Calculated properties

Within HSE06+D3, PrLuSe3 (Cmcm) is found to have a formation energy per atom of -2.19 eV per atom.
Li2ZrF6 (P-31m) was studied in DFT-LDA, where its formation energy per atom equals -3.65 eV per atom.
SmRh2 (Fd-3m) was studied in revPBE+D3, where its formation energy per atom equals -0.67 eV per atom. When it is measured, the formation enthalpy is -0.6789 eV/atom (direct synthesis calorimetry at 1273 K).
ScCl3 (R-3) (on the r2SCAN+rVV10 structure) was studied in RPA, where its formation energy per atom equals -2.39 eV per atom. Experimentally, it has a formation enthalpy of -220.8 kcal/mol (298 K).
Within HSE06 hybrid DFT, scheelite-type BaWO4 (I41/a) is found to have a formation energy per atom of -2.69 eV per atom. In experiments on it, the formation enthalpy is -402 kcal/mol (298 K).
La3Ni (Pnma) was studied in MS2, where its formation energy per atom equals -0.13 eV per atom. In experiments on it, the formation enthalpy is -52.1 kJ/mol.
Within revPBE, AlB2-type TbB2 is found to have a formation energy per atom of -0.52 eV per atom.
Within r2SCAN, corrected for spin-orbit coupling, Heusler Ni2VSn is found to have a formation energy per atom of -0.13 eV per atom.